Computed values

r2SCAN run on Si(CN2)2 [P-4n2] finished: calculated band gap = 4.93 eV
PBE run on Mg(OH)Br [P63mc] finished: ΔEf = -1.61 eV/atom
r2SCAN run on Ti3VO8 [Cmmm] finished: calculated smallest valence-to-conduction band separation at the same k-point = 0.70 eV
PBE run on LaIr2B2 [Fddd] finished: V/N = 15.5 Å3/atom
r2SCAN run on Ti2Nb3Re2Cu [R-3m] finished: shear modulus G = 72.1 GPa, Young's modulus (Y) = 193 GPa
r2SCAN run on Li2AgB2 [R-3m] finished: density ρ = 4.04 g/cm^3, cohesive energy (E_coh) = 3.85 eV/atom, density of states at the Fermi energy = 0.177 per eV per atom
r2SCAN run on Sr2CoB2O7 [P-421m] finished: calculated smallest valence-to-conduction band separation at the same k-point = 0.78 eV
r²SCAN+rVV10 run on CsNO2 [P3121] finished: calculated band gap = 2.75 eV
G0W0@HSE06 run on LiSrAs [P63/mmc], start: HSE06 finished: minimum direct energy gap Eg from HSE06-based G₀W₀ = 2.43 eV, Eg^dir − Eg (HSE06+G0W0) = 0.00 eV
r2SCAN run on ReNiIr [P21/m] finished: magnetic moment = 0.00 Bohr magnetons per atom
r2SCAN run on MnIr2 [Pnma] finished: density ρ = 17.58 g/cm^3, energy above the convex hull of competing phases = 79 meV per atom, cohesive energy (E_coh) = 6.07 eV/atom, density of states at the Fermi energy = 0.72 per eV per atom
r²SCAN+U run on CoAlF6 [P-1] finished: ΔEf = -2.99 eV/atom
r2SCAN run on CoGeTe [P21/c] finished: shear modulus G = 83 GPa, Young's modulus (Y) = 199 GPa
RPBE against the same mixture run on LiSnF3 [R3m], compare: mixture finished: RPBE energy relative to the mixture of competing phases = 0.0 meV per atom
r²SCAN+rVV10 run on NpPd2Te [Fm-3m] finished: V/N = 20.4 Å3/atom
r2SCAN run on MgNiH2 [P4/mmm] finished: ΔEf = -0.20 eV/atom
r2SCAN run on parakeldyshite (Na2ZrSi2O7) finished: density ρ = 3.40 g/cm^3, energy above the convex hull of competing phases = -8 meV per atom, cohesive energy (E_coh) = 6.09 eV/atom; vs measured: density = 3.34 g/cm³ (triclinic, single crystal, X-ray density, X-ray diffraction)
HSE06 run on KCu3Te2 [C2/m] finished: calculated smallest valence-to-conduction band separation at the same k-point = 1.18 eV
PBE run on nisbite (NiSb2) finished: V/N = 21.6 Å3/atom; vs measured: volume = 20.95 Å³/atom (diffraction)
r2SCAN run on YCuAl [P-62m] finished: density ρ = 5.22 g/cm^3, energy above the convex hull of competing phases = -63 meV per atom, cohesive energy (E_coh) = 4.35 eV/atom, density of states at the Fermi energy = 0.60 per eV per atom
HSE06 run on Mg2OsN4 [I-42d] finished: calculated smallest valence-to-conduction band separation at the same k-point = 1.80 eV
PBE run on Na3CoH6 [P21/c] finished: calculated smallest valence-to-conduction band separation at the same k-point = 1.78 eV
r²SCAN+U run on CoPa2O6 [Pbcn] finished: bulk elastic modulus = 199 GPa
r2SCAN run on RaMn2O4 [Cmmm] finished: ΔEf = -2.12 eV/atom